First-principles data

DFT (PBEsol) predicts that rhombohedral PdFe [R-3m, No. 166] (remark: not the ground state) has a magnetic moment of 0.00 μB per atom. When Fe0.5Pd0.5 (alloy, Fm-3m) is measured, the saturation moment per atom is 1.586 μB.